r2SCAN gives SrAuZn2Si [#107] an avg. Bader vol. (Sr) of 18.1 Å³, an avg. Bader vol. (Au) of 27.4 Å³, an avg. Bader vol. (Zn) of 16.0 Å³ and an avg. Bader vol. (Si) of 21.7 Å³.
r2SCAN+rVV10 predicts that Rb2LaPuTe4 [#10] has a DOS effective mass md* of the conduction band of 7.1 m_e, a CB effective density of states at 300 K of 4.7e+20 cm^-3, an energy of the next same-spin conduction band above the lowest conduction band of 0.10 eV, an energy separation to the opposite-spin conduction band minimum of 0.95 eV, a valence-band hole effective mass of 0.52 m_e and a mdh* of 0.49 m_e.
r2SCAN+U gives Rb3MoF8 [#36] a net magnetization of 0.1 μB per atom.
r2SCAN gives CsGa3(SeO3)2F6 [#186] a volume per atom of 15 Å³ per atom. When it is measured, the volume is 14.75 Å³/atom (273 K, diffraction).
r2SCAN gives SrRhZn4 [#51] an optical dielectric constant (real part, 633 nm) of -10 and an optical dielectric constant (imaginary part, 633 nm) of 14.
r2SCAN+rVV10 predicts that CsAuBr6 [#2] has a DOS effective mass md* of the conduction band of 2.7 m_e, a CB effective density of states at 300 K of 1.1e+20 cm^-3, an energy difference between the first and second conduction bands of 0.85 eV, a valence-band hole effective mass of 2.7 m_e, a mdh* of 4.2 m_e and a NV (300 K) of 2.1e+20 cm^-3.
r2SCAN gives BaZn3Ga4 [#123] a Ba 5d PDOS at EF (states/eV/Ba atom) of 0.59, a Zn 3d PDOS at EF (states/eV/Zn atom) of 0.014, a Ga 4s PDOS at EF (states/eV/Ga atom) of 0.054 and a Ga 4p PDOS at EF (states/eV/Ga atom) of 0.40.
r2SCAN gives Ca5Si7 [P-62m] an interband imaginary permittivity ε″ at 0.5 eV of 23, an interband imaginary permittivity ε″ at 0.75 eV of 25, an interband imaginary permittivity ε″ at 1 eV of 16, an interband imaginary permittivity ε″ at 1.25 eV of 10, an interband imaginary permittivity ε″ at 1.5 eV of 9.3 and an interband imaginary permittivity ε″ at 2 eV of 9.5.
r2SCAN predicts that Li3Ce2AgS6 [#12] has a ΔE(VB1–VB2) of 0.50 eV.
r2SCAN gives Mg14SnSi [#187] a hyperbolic window width of 0.00 eV and an interband ε2 averaged over 800–2500 nm of 77.
r2SCAN predicts that Ca2EuTaO6 [#7] has a hull distance of 14 meV atom⁻¹, a cohesive energy Ec of 6.41 eV atom⁻¹, a crystal density of 6.38 g/cm^3 and a formation energy E_f calculated with spin–orbit coupling (SOC) of -3.285 eV atom⁻¹.
r2SCAN+rVV10 gives C4H8N16O2 [#2] an E_f of 0.1 eV atom⁻¹.
r2SCAN predicts that BaSr2PbO5 [#71] has an average electron effective mass of 0.45 m_e.
r2SCAN gives Bi2SnO5 [#62] a conduction-band effective mass along b of 0.38 m_e, an electron effective mass along [001] of 0.96 m_e and a me* along a of 4.8 m_e.
r2SCAN gives Hf4NiRh [#97] a CIE L* of 80, a CIELAB red-green coordinate a* of 0.00, a b* coordinate in CIELAB colour space of 3 and a colour coordinate C* (CIELAB) of 3.
r2SCAN+rVV10 gives InGaPaCl6 [#163] a calculated bandgap energy of 1.3 eV.
r2SCAN gives Sc3AuZn2 [P-3m1] a DOS at EF with SOC of 0.62 per eV per atom.
r2SCAN+rVV10 gives Ba2BeNpSe5 [#36] a centroid of the occupied Se 4p PDOS (E_VBM = 0) of -1.70 eV.
r2SCAN+rVV10 gives K3PS4 [#62] a volume per atom of 26 Å³ per atom. When K3PS4 (Pnma) is measured, the volume is 26.93 Å³/atom (diffraction).
r2SCAN gives Sr2CaRh4As3 [P-4m2] a shear modulus μ of 44.3 GPa, a Young's modulus of 116 GPa, a Poisson's ratio ν of 0.31, a crystal density of 7.23 g/cm^3, a modulus of hydrostatic compression of 102 GPa and an AU of 0.22.
r2SCAN gives La6Rh2In [C2/m] an avg. Bader vol. (La) of 27.7 Å³, an avg. Bader vol. (Rh) of 27.4 Å³ and an avg. Bader vol. (In) of 46.3 Å³.
r2SCAN gives Ca2LaAg3 [#65] a mean atoms-in-molecules (AIM) charge on Ca of 1.34 e, a mean atoms-in-molecules (AIM) charge on La of 1.27 e and a mean atoms-in-molecules (AIM) charge on Ag of -1.32 e.
r2SCAN predicts that CoSn [#62] has a cobalt 3d occupation number per atom of 7.9, a centroid of the occupied Co 3d PDOS (E_VBM = 0) of -1.97 eV, a tin 5s occupation number per atom of 1.5, a centroid of the occupied Sn 5s PDOS (E_VBM = 0) of -7.58 eV, a tin 5p occupation number per atom of 2.8 and a centroid of the occupied Sn 5p PDOS (E_VBM = 0) of -3.36 eV.
r2SCAN gives CsCl-type ScCo a Sc–Co nearest-neighbor distance of 2.72 angstrom.